Within an optimally tuned hybrid with spin-orbit coupling, F3 K1 O1 Sn1 [Pnma, No. 62] is found to have a theoretical band gap of 6.73 eV.
Within r2SCAN, O6 Te1 Zr2 [P21, No. 4] is found to have a theoretical band gap of 3.64 eV.
As6 O25 Sr10 [P-6, No. 174] was studied in HSE06, where its theoretical band gap equals 3.48 eV.
Hf1 N2 Pb1 [P-3m1, No. 164] was studied in HSE06, where its theoretical band gap equals 0.90 eV.
Si1 Te1 [P21/c, No. 14] was studied in HSE06, where its theoretical band gap equals 0.53 eV. As measured, Si1 Te1 (amorphous) has an optical gap of 1.24 eV (mobility edge to mobility edge transition, pump-probe reflectivity).
Within HSE06, Ca18 O19 Os1 [R-3, No. 148] is found to have a theoretical band gap of 3.38 eV.
H2 S3 Si2 [Pnma, No. 62] was studied in HSE06+D3, where its theoretical band gap equals 4.36 eV.
Bi3HfGeTa11O36 [P1] was studied in r2SCANh, where its theoretical band gap equals 4.22 eV.
K3 Li1 Nb4 O12 [P4mm, No. 99] was studied in HSE06, where its theoretical band gap equals 3.10 eV.
Within HSE06, Al1 Sc2 Se4 Si1 [P-3m1, No. 164] is found to have a theoretical band gap of 0.96 eV.
Within HSE06, GaNbSi22O48 [C2] is found to have a theoretical band gap of 4.91 eV.
Within r2SCAN, Ca1 Lu14 O48 Tc1 W8 [P1, No. 1] is found to have a theoretical band gap of 2.16 eV.
Within HSE06, Gd2 O7 Si2 [P21/c, No. 14] is found to have a theoretical band gap of 6.44 eV.
Within r2SCAN+rVV10, La2 S1 Sb1 [R-3m, No. 166] is found to have a theoretical band gap of 0.00 eV.
K2 O3 Si1 [Cmce, No. 64] was studied in HSE06, where its theoretical band gap equals 6.08 eV.
Ag2 Hg1 I4 [P2/m, No. 10] was studied in HSE06+D3, where its theoretical band gap equals 1.62 eV. In the lab, Ag2 Hg1 I4 (I-4) shows a band gap of 2.45 eV (nanostructure, diffuse reflectance).
Within HSE06, C4 Si3 [P42/mnm, No. 136] is found to have a theoretical band gap of 0.94 eV.
Al1 Cs3 Ga2 Te6 [I-4m2, No. 119] was studied in HSE06, where its theoretical band gap equals 1.37 eV.
AlZr6N4 [Cmcm] was studied in r2SCAN, where its theoretical band gap equals 0.00 eV.
Within DD-RSH-CAM with spin-orbit coupling, CsTeO2F [P21/c] is found to have a theoretical band gap of 7.02 eV.
Within G0W0 with spin-orbit coupling, Bi7SbO12 [P1] is found to have a theoretical band gap of 2.67 eV.
C15 Nb20 O4 [P2/m, No. 10] was studied in r2SCAN, where its theoretical band gap equals 0.00 eV.
I1 O3 Te1 Y3 [P4/nmm, No. 129] was studied in G0W0 with spin-orbit coupling, where its theoretical band gap equals 2.33 eV.
Within r2SCAN, Ag1 O8 Ru1 S2 [C2/m, No. 12] is found to have a theoretical band gap of 0.74 eV.
Within r2SCAN+rVV10, Al1 Cs3 In2 Te6 [I4/mcm, No. 140] is found to have a theoretical band gap of 1.68 eV.
Within HSE06, Al1 Be6 Cu1 Mg4 Te16 Zn4 [I-4, No. 82] is found to have a theoretical band gap of 2.48 eV.
Within HSE06, NbS2Br2 [C2/m] is found to have a theoretical band gap of 2.42 eV.
Within HSE06, Cd1 P2 Si1 [Pca21, No. 29] is found to have a theoretical band gap of 2.22 eV. Measurements on Cd1 P2 Si1 (I-42d) find a band gap of 2.2 eV.
Rb3Sc2AlF12 [P31] was studied in DD-r2SCANH with spin-orbit coupling, where its theoretical band gap equals 12.71 eV.
In1 Na1 S2 [R-3m, No. 166] was studied in HSE06, where its theoretical band gap equals 2.81 eV. Measurements on In1 Na1 S2 (R-3m) find a band gap of 2.3 eV.
Within HSEsol, Y8(CN2)3N6 [P-31m] is found to have a theoretical band gap of 3.24 eV.
Within r2SCAN, Re5 Sc3 W1 [P63/mcm, No. 193] is found to have a theoretical band gap of 0.00 eV.